DFT results

## Ag3 Ca3 In8 [Immm, orthorhombic]
r2SCAN results
volume: 24 Å³ per atom

## Li2GeO3 [Cmc21]
r2SCAN+rVV10 results
volume: 10 Å³ per atom
observed: volume = 10.66 Å³/atom (diffraction)

## Cu2CdSiSe4 [I-42m], no spin
r2SCAN results
volume: 22 Å³ per atom

## Ir2Hg2B [Cmcm]
r2SCAN results
volume: 15 Å³ per atom

## TaNb4B6 [Cmmm]
r2SCAN results
volume: 11 Å³ per atom

## Ge4 La2 Zr3 [Pnma, orthorhombic]
r2SCAN results
volume: 23 Å³ per atom

## Ca2 O3 Sr1 [P-3m1, trigonal]
r2SCAN+rVV10 results
volume: 15 Å³ per atom

## LiCaN [P42/mmc]
HSE06 results
volume: 15 Å³ per atom